Computed values

[r2SCAN meta-GGA] AlAsGa4N4 (space group I-4m2) (remark: without LO-TO splitting): ω_max(Γ) = 676 cm⁻¹
[LC-ωPBE+SOC] indium oxide In2O3 (space group P6_3/mmc), under 6 GPa: V/N = 13 A^3/atom [experiment: In2O3 (R-3c) at ambient pressure: volume 12.61 Å³/atom (diffraction)]
[DFT-LDA] Ba2Bi2O2S2Te (space group C2/m): hole effective mass (harmonic mean over directions) = 0.550 m0
[r2SCAN meta-GGA] Nb3W2 intermetallic (space group Fmmm): unit cell dimension a = 4.585 angstrom, lattice constant b = 4.574 angstrom, c-axis length = 16.25 angstrom, ρ = 12.59 g/cm³, nearest-neighbor distance averaged over all atoms = 2.782 angstrom, W–neighbour distance averaged over the 8 closest atoms = 2.793 angstrom
[r2SCAN meta-GGA] BC3Nb2Ta2W4 (space group Cm): DOS within ~0.4 eV of E_F = 0.363 states/eV per atom, largest normal-mode wavenumber at the simulation cell's Brillouin-zone center = 741.5 cm⁻¹, mixing energy relative to TaNbW2C2 and TaNbW2B2 in the Pm structure = -29.16 meV/atom
[rVV10] H4In3O4Tl (space group P1): V/N = 16 A^3/atom
[GGA-PBEsol] Ba2BrClH2O2 (space group P3m1), fixed Sr2H2O2ClBr cell (remark: without LO-TO splitting): ω_max(Γ) = 3650 cm⁻¹
[HSE06+D3(BJ)] GeSe2 (space group R-3m) (remark: doubtful: it relaxed to a cell whose proportions differ from the given one's by over 8%): DOS within ~0.2 eV of E_F = 0.148 states/eV per atom